compound; symmetry; case; method; remark; highest optical phonon frequency at Γ [cm-1]; observed
YLuF6; P2/m; -; DFT (PBEsol); without LO-TO splitting; 462; -
BaSnN3; Pm-3m; under 6 GPa; DFT (r2SCAN); without LO-TO splitting; 707; -
CuAlTe2; P3m1; -3% biaxial strain in the (0001) plane, other dimensions held; DFT (PBEsol); without LO-TO splitting; 369; -
wurtzite GaN; -; uniaxially strained by -1% along [1-100]; PET-OMat-S (machine-learned potential); without LO-TO splitting; 670; unstrained GaN (P63mc): highest zone-centre phonon = 692 cm⁻¹ (300 K, inelastic x-ray scattering)